- hexagonal MoNi<sub>2</sub> (No. 191): DFT (LDA) (remark: doubtful: it includes the strain energy of another functional's geometry) heat of formation -0.09 eV per atom
- Ca2B2SiO7 (P-421m), -2% uniaxial strain along [100]: PBE0 calculated E<sub>g</sub>^dir 8.638 eV
- rhombohedral RuBi<sub>2</sub>AlO<sub>6</sub> (No. 148): MACE-MPA-0 (machine-learned potential) compression modulus 113 GPa
- UNi2In (Fm-3m): r²SCAN+SOC calculated energy band gap 0.00 eV [measured: band gap 0 eV (MnCu2Al type, a metal, no gap)]
- trigonal SnGeSSe<sub>3</sub> (No. 156): SevenNet-0+D3(BJ) (machine-learned potential) volume 23.8 Å^3/atom
- rhombohedral Mg<sub>2</sub>GaAl<sub>3</sub>O<sub>8</sub> (No. 160), +2.4% isotropic strain within the (10-10) plane: hybrid DFT (HSE06) calculated energy band gap 4.98 eV
- orthorhombic ZrSeTe (No. 24): DFT-PBEsol median photon energy hν for optical transitions 3.204 eV
- YTaO4 (Cmc21): DFT-PBEsol volume 13.1 Å^3/atom [measured: YTaO4 (P2/c): volume 12.22 Å³/atom (diffraction)]
- tetragonal Ag<sub>3</sub>BiSe<sub>4</sub> (No. 121): DFT (r2SCAN) DOS within ~0.2 eV of E<sub>F</sub> 0.513 states/eV per atom
- coesite (silica) (No. 15), +2% biaxial strain in (100), no Poisson relaxation: GW (G0W0@r²SCAN) calculated E<sub>g</sub>^dir 8.834 eV, median photon energy hν for optical transitions 16.92 eV [measured: unstrained SiO2 (P42/mnm): optical gap 8.75 eV (single crystal, 290 K, optical absorption threshold)]
- hexagonal MoTaS<sub>2</sub>Se<sub>2</sub> (No. 187), -1.6% isotropic strain within the (0001) plane: r²SCAN+D3(BJ) lattice parameter a 3.258 angstrom, lattice parameter c 12.66 angstrom, volumetric mass density 7.117 g/cm^3, mean nearest-neighbour (NN) spacing 2.484 angstrom, minimum first-shell coordination distance d<sub>min</sub> of Ta 2.452 angstrom, distance from Ta to its farthest first-shell neighbor 2.452 angstrom
- Ta2Te3 (C2/m), -1% uniaxial strain along [010]: rev-vdW-DF2 volume 26.2 Å^3/atom [measured: unstrained Ta2Te3 (C2/m): volume 25.83 Å³/atom (diffraction)]
- FeCo3Pt3 (Cm), on the lattice of FeCo3Ni3: DFT (r2SCAN) DOS within ~0.2 eV of E<sub>F</sub> 0.676 states/eV per atom, spin polarisation near the Fermi level -52.83 %, maximum spin magnetic moment on a single atom 2.776 Bohr magnetons
- tetragonal Cr<sub>2</sub>FeNi<sub>3</sub> (No. 123): hybrid DFT (HSE06) magnetization M 1.13 μB per atom
- orthorhombic Na<sub>2</sub>ZnBr<sub>4</sub> (No. 65), +2% isotropic strain within the (001) plane: hybrid DFT (HSE06) distance from Br to its farthest first-shell neighbor 3.014 angstrom, out-of-plane strain ε<sub>⊥</sub> for the (001) orientation -1.004 %
- rhombohedral Pb<sub>7</sub>Se<sub>3</sub>Te<sub>4</sub> (No. 166), ordered, space group R-3m, 14% unlike pairs: MACE-MPA-0 (machine-learned potential) heat of formation -0.49 eV per atom